Calculated properties

Compound, Space group, System, Theory, Remark, Result, experiment
PdAuZn2Ge2, R3m, -, PET-OMat-S (machine-learned potential), without LO-TO splitting, highest-frequency Γ mode without LO–TO splitting 182 cm⁻¹, -
Pb4SSe2Te, Pm, -, vdW-DF-cx, -, computed minimum direct band gap 0.287 eV, -
tetragonal RbMnSb, P4/nmm, -, r²SCAN, -, Hill shear modulus 15.22 GPa; E_VRH 37.74 GPa; maximum local spin moment 4.241 μ_B; Poisson's ratio ν_H in the Hill approximation 0.240; isotropic aggregate V_P 3.135 km/s, "ordered moment = 4.22 μB (for Mn, at 9.9 K, by neutron diffraction)"
rock-salt lanthanum monosulfide, Fm-3m, -, WC, -, elastic modulus C44 22.68 GPa; Poisson's ratio ν_H in the Hill approximation 0.296; isotropic aggregate V_P 5.054 km/s; polycrystalline transverse sound velocity 2.720 km/s; elastic Debye temperature θ_D 311.0 K, "Debye temperature = 276 K (NaCl type, calorimetric, from specific heat at helium temperatures)"
MnBi2Te4, -, 2D form, HSE06, -, E_vac − E_VBM 5.40 eV, -
monoclinic ordered GeS0.125Se0.875, Pm, -, LDA, -, average electron effective mass 0.18 m0, -
cubic tetramanganese nitride (Mn4N), Pm-3m, -, LDA, -, density of states at the Fermi level 1.029 states/eV per atom; spin polarization P close to the Fermi level 61.41 %; maximum local spin moment 2.681 μ_B, "ordered moment = 3.7 μB (for Mn, 300 K, corner Mn site, neutron diffraction)"
monoclinic Co3NiSi8, C2/m, -, PBEsol, -, lattice parameter along the a axis 12.50 Å; unit cell dimension b 3.762 Å; cell length c 6.514 Å; calculated density 5.068 g/cm3; mean nearest-neighbour (NN) spacing 2.294 Å; angle β between the conventional lattice vectors a and c 100.1 degrees, -
monoclinic GeSi2N4, P2_1/m, under +3% shear between [010] and [100], PBE+D3(BJ), doubtful, average electron effective mass 0.51 m0, -
SnGeSi6, P-42m, -, SCAN, -, enthalpy of formation 0.09 eV/atom, -
tetragonal ordered Cs0.5Na0.5PbI3, P4/mmm, -, PBEsol, -, harmonic average of the effective mass of holes over crystal directions 0.122 m0, -
monoclinic SnSi2O6, C2, "(001) biaxial strain, ε = -2.25%", PBE, -, harmonic average of the effective mass of holes over crystal directions 3.140 m0, -